DFT results

## AlH2SBr3 (Pmn21)
r2SCAN+rVV10 results
crystallographic density Dx: 2.95 g/cm³
crystal binding energy relative to isolated atoms: 3.09 eV/atom
experiment: AlH2SBr3 (P-3m1): density 2.81 g/cm³ (X-ray density)

## MoPo2 (P63/mmc)
HSE06, on the structure from r2SCAN+D4, of the electrons alone, at long wavelengths results
birefringence Δn calculated with HSE06: 1.391
n (HSE06): 4.109

## Cu5Te4 (Pmm2)
PBEsol results
crystallographic density Dx: 7.57 g/cm³
energy relative to competing phases: -4 meV/atom
total DOS at the Fermi energy: 0.41 per eV per atom

## Y6SbS6 (R-3)
r2SCAN results
absolute reflectance anisotropy between polarizations at 555 nm: 1 points

## indium thorium fluoride (In2ThF6) (P-62m)
r2SCAN results
magnetization M: 0.0 μB per atom

## Mg5V6O10F2 (P4/mmm)
r2SCAN+U results
shear modulus G: 98 GPa
E-modulus: 243 GPa

## Mo3Bi2 intermetallic (I4/mmm)
r2SCAN results
crystallographic density Dx: 10.59 g/cm³
energy relative to competing phases: 240 meV/atom
crystal binding energy relative to isolated atoms: 4.05 eV/atom
total DOS at the Fermi energy: 0.53 per eV per atom

## hafnium pentatelluride (HfTe5) (P21/m)
vdW-DF3-opt2 results
average volume per atom: 36 Å³/atom
experiment: HfTe5 (Cmcm): volume 32.95 Å³/atom (diffraction)

## copper magnesium hafnium oxide (Cu2MgHfO4) (P2/m), temperature: 300
Boltzmann equation in PET-MAD, on a structure that the potential relaxed and DFT didn't results
average lattice thermal conductivity at 300 K from the Boltzmann transport equation with a machine-learned potential: 8.59 W/mK
largest eigenvalue of the κl tensor at 300 K (MLIP + BTE): 11.87 W/mK
lowest principal lattice thermal conductivity (LTC) at 300 K from a phonon BTE calculation with a machine learning potential (MLP): 5.63 W/mK
max/min LTC anisotropy at 300 K (MLIP-BTE): 2.11
direction-averaged LTC in the isotopically pure limit at 300 K (MLP-based phonon BTE): 8.72 W/mK
average phonon linewidth as a percentage of frequency at 300 K from a BTE calculation with a machine learning potential (MLP): 2.33 %

## KCo2Ge2 (I4/mmm)
r2SCAN results
formation energy from the elements: 0.0 eV/atom

## hafnium tantalum carbide (Hf3TaC4) (Pm-3m)
r2SCAN results
crystallographic density Dx: 13.13 g/cm³
energy relative to competing phases: 15 meV/atom
crystal binding energy relative to isolated atoms: 8.19 eV/atom
total DOS at the Fermi energy: 0.18 per eV per atom

## holmium magnesium sulfide (HoMg2S3) (P-3m1), (10-12)-oriented surface
r2SCAN+rVV10 results
surface formation energy: 0.7 J m⁻²

## Co2MnAl intermetallic (Fm-3m)
r2SCAN results
shear modulus G: 118 GPa
E-modulus: 295 GPa

## hexagonal mercury oxide (P3121), scheme: MBD-FI, parts: chains
HSE06 without dispersion (on r2SCAN+D4's structures) results
binding energy Eb between chains in HSE06 without van der Waals corrections: 96 meV/Å

## antimony arsenide (SbAs) (Pnma)
r2SCAN+rVV10 results
formation energy from the elements: 0.0 eV/atom

## strontium tantalum oxide (SrTa4O8) (Cm)
r2SCAN, for the best-conducting or the mean polarisation results
remark: above a zero of ε1 at 1.00 eV that is too damped to count
lowest plasmon energy (best-conducting or mean polarization): 15.07 eV